Formula & Space group & Case & Theory & Result & experimental value \\
\hline
K2NaAlF6 & Fm-3m & - & GLLB-SC & calculated lowest direct bandgap 12.78 eV & - \\
rock-salt RbCl & No. 225 & - & PBE & ρ_calc 2.671 g cm⁻³; mean nearest-neighbor separation 3.350 Å; a 6.699 Å; average of the 6 shortest interatomic distances from the Rb site 3.350 Å & density = 2.76 g/cm³ (cubic, 298 K), a = 6.54 Å \\
RuCoCuAl3 & Amm2 & +2.4% uniaxial strain along [100], other dimensions held & PBE & mean density of states in a window of roughly ±0.2 eV centred on EF 0.454 states/eV per atom; spin polarization around the Fermi energy -11.28 %; max. atomic spin moment ms 0.526 Bohr magnetons; strain energy Es 4.892 meV atom⁻¹; σ (uniaxial, tension positive) 5.345 GPa & - \\
LiAg2H6 & No. 150 & -1.5% equibiaxial strain in (10-10) & SevenNet-0 (machine-learned potential) & atomic volume 9.5 A^3/atom & - \\
TiNbCo4 & No. 216 & +1.5% equibiaxial strain in (001) & LDA & total magnetic moment per atom 0.02 μB/atom & - \\
ordered In0.5Al0.5N & No. 156 & - & PBEsol & atomic volume 12.9 A^3/atom & - \\
HfSe2 & - & nanosheet, -1% in-plane biaxial strain & BLYP & IP 6.15 eV & - \\
Pb & No. 229 & - & r2SCAN & mean density of states in a window of roughly ±0.2 eV centred on EF 0.563 states/eV per atom; average band velocity magnitude at EF 13.79 10⁵ m/s & - \\
InBPSb & No. 25 & - & PBEsol & atomic volume 21.1 A^3/atom & - \\
Fe4RhCo3 & P4/mmm & - & MACE-MPA-0 (machine-learned potential) & Hill-averaged shear modulus GH 98.49 GPa; Young's modulus (Voigt–Reuss–Hill average) 255.8 GPa; elastic modulus C11 365.4 GPa; elastic modulus C12 93.95 GPa; elastic modulus C13 173.3 GPa; elastic modulus C33 292.8 GPa & - \\
CsPbI3 & No. 221 & - & PBEsol & formation energy from the elements -1.17 eV/atom & CsPbI3 (Pnma): formation enthalpy = -538.9 kJ/mol, or -1.117 eV/atom (solution calorimetry in DMSO) \\
AlBAs2 & No. 12 & - & rev-vdW-DF2 & mean distance between the As site and its first-shell neighbors 2.131 Å & - \\
zinc-blende GaN & No. 216 & +2.4% equibiaxial strain in (110) & PW91 & atomic volume 12.5 A^3/atom & unstrained GaN (P63mc): volume = 11.52 Å³/atom (diffraction) \\
HfZr5N6 & P-6m2 & +2.4% biaxial strain in the (10-10) plane & PBEsol & calculated electronic band gap 0.00 eV & - \\
ordered GaTe0.75Se0.25 & No. 156 & +3% strain along [0001], no Poisson relaxation & r2SCAN & calculated lowest direct bandgap 0.899 eV & - \\
cubic perovskite BaMoO3 & No. 221 & at p = 10 GPa & r2SCAN & min. optical phonon freq. at Γ (imag. as negative) 159.5 cm-1 & - \\